Computed values

| formula | symmetry | system | theory | remark | result | expt. |
|---|---|---|---|---|---|---|
| tetragonal TaWAl6 | #123 | neutral W antisite on the Ta site (WTa), 32-site supercell | DFT-PBEsol | doubtful: the cells may differ in a second way, such as a distortion that only some of them made, so their differences needn't come from the stated change | density of states within about 0.4 eV of the Fermi energy 0.377 states/eV per atom | - |
| trigonal CeOS | #156 | neutral S monovacancy (VS) (site 3 of 3), 36-site supercell | DFT-PBEsol | - | total spin moment m_s of the cell 2 μ_B; maximum local spin moment 0.411 μ_B | - |
| tetragonal ThRhSi3 | #107 | - | DFT-r2SCAN | - | volume per atom 17.6 Å3/atom | - |
| ε-Au3In | - | Cd on the In site (CdIn), 12.5% Cd-doped | DFT-PBEsol | - | density of states within about 0.4 eV of the Fermi energy 0.289 states/eV per atom | - |
| ordered In0.5Ga0.5Te | - | sheet | DFT-PBE | doubtful | E_vac − E_VBM 5.25 eV | - |
| GeO2 | - | (001) film, ≈7 Å thick, Ge → W substitution at the outermost Ge sites | DFT-PBEsol | - | density of states within about 0.2 eV of the Fermi energy 0.285 states/eV per atom | - |
| zinc-blende GaP | F-43m | (110) surface, 9.7 Å film | DFT-PBEsol | - | E_vac − E_VBM 5.34 eV | ionisation energy 6.01 eV ((110) face) |
| WSeTe | P-3m1 | sheet, 1 layer | r2SCAN+D3(BJ) | - | effective mass of electrons 0.36 mₑ | - |
| rutile HfO2 | - | (0 0 1) slab, film thickness 6.4 Å | HSE06@PBE | - | theoretical bandgap energy 5.86 eV | bulk HfO2 (amorphous): band gap 5.7 eV (electron energy loss spectroscopy) |
| orthorhombic SrPbHfRuO6 | #47 | - | DFT-PBE | - | spin polarization near the Fermi level -43.34 % | - |
| LiAlH4 | P-43m | (110) surface, 5.7 Å film | DFT-HSE06 | - | EA 2.12 eV | - |
| rock-salt HfC | Fm-3m | O substituting for C, 1 in 16 | DFT (LDA) | doubtful: it includes the strain energy of another functional's geometry | energy of substitution -4.98 eV | - |
| tetragonal Al4AsP3O16 | #82 | - | DFT-PBEsol | - | ΔH_mix relative to AlAsO4 (I-4) and AlPO4 (I-4) 1.761 meV atom⁻¹ | - |
| monoclinic FePdSn3Pb | #5 | - | DFT-PBE | - | density of states within about 0.4 eV of the Fermi energy 0.631 states/eV per atom; spin polarization near the Fermi level -29.76 %; maximum local spin moment 1.867 μ_B | - |
| orthorhombic NbW2MoS8 | #25 | - | r2SCAN+SOC | - | density of states within about 0.4 eV of the Fermi energy 0.209 states/eV per atom | - |
| HfVO4 | Pc | - | DFT-r2SCAN | - | average distance between Hf and its 7 nearest neighbours 2.126 Å | - |
| β-Si3N4 | P63/m | neutral N vacancy (site 1 of 2), 28-atom cell | DFT-PBEsol | - | total spin moment m_s of the cell 1 μ_B; maximum local spin moment 0.049 μ_B | - |
| trigonal TiAsCl | #156 | - | r2SCAN+rVV10 | - | lowest optical phonon frequency at Γ (imaginary shown as negative) 131.6 cm^-1 | - |
| triclinic SbI3Cl8 | #2 | - | DFT (LDA) | - | theoretical bandgap energy 0.82 eV | - |
| ordered Al0.875Ga0.125Te0.25Se0.25S0.5 | - | sheet | RPBE | doubtful: it includes the strain energy of another functional's geometry | mixing energy relative to isostructural Al4TeSeS2 and Ga4TeSeS2 sheets -8.458 meV atom⁻¹ | - |
| tetragonal GeSe2 | #122 | neutral Ge monovacancy (VGe), 24-site supercell | HSE06@PBE | - | theoretical width of the largest electronic gap close to E_F 2.083 eV; theoretical electronic gap between occupied and empty levels 2.083 eV | undoped GeSe2 (amorphous): optical gap 2.18 eV (298 K, Tauc gap) |
| cubic ordered Sc0.25Al0.75N | #215 | - | WC | - | volume per atom 11.5 Å3/atom | - |
| alpha-Ga2O3 | R-3c | (10-11) surface, 8.4 Å film | PBE+D3 | - | EA 5.55 eV | Ga2O3 (β): electron affinity 4 eV (bulk) |
| MgGeN2 | R-3m | neutral Mg vacancy, 28-atom cell, from the pure elements | DFT-PBEsol | - | energy of formation 5.24 eV | - |
| Mo2Re | Fmmm | (001) surface, 19.9 Å film | DFT-PBE | - | theoretical bandgap energy 0.00 eV | bulk Mo2Re (phase not stated): band gap 0 eV (a metal, no gap) |
| rhombohedral CoPtSi4 | #166 | - | DFT-PBE | - | lattice parameter a 3.898 Å; c-axis lattice parameter 19.83 Å | - |
| In3Ga2P3As2 | Cm | (010) surface, 8.3 Å film | PET-MAD-S 1.6 (machine-learned potential) | - | γ_surf 0.65 J/m^2 | - |
| cubic ordered Na0.25Li0.75H | #221 | - | vdW-DF-cx | - | volume per atom 10.0 Å3/atom | - |
| rhombohedral SrNbO3 | #166 | - | DFT-r2SCAN | - | lattice parameter a 5.709 Å; c-axis lattice parameter 6.994 Å; crystallographic density D_x 5.767 g/cm³; mean distance to the closest neighbouring atom 2.186 Å; average distance between Nb and its 6 nearest neighbours 2.019 Å | - |
| tetragonal SnCuO2 | #99 | Cd on the Cu site (CdCu), 1-in-8 replacement | SevenNet-0 (machine-learned potential) | doubtful: it includes the strain energy of another functional's geometry | energy of substitution -1.01 eV | - |
| tetragonal CuAl | #123 | (1 1 0) slab, film thickness 8.2 Å | DFT-PBE | - | γ_surf 1.10 J/m^2 | - |
| Cs5Ca2As3 | I4/mmm | - | PET-MAD-S 1.6+D3(BJ) (machine-learned potential) | - | C44 10.70 GPa; highest Γ-point phonon frequency of the simulation cell 187.5 cm^-1; ν_H 0.248; longitudinal wave velocity of the polycrystalline aggregate 3.079 km s⁻¹; polycrystalline shear wave velocity 1.782 km s⁻¹; Θ_D (elastic) 174.7 K | - |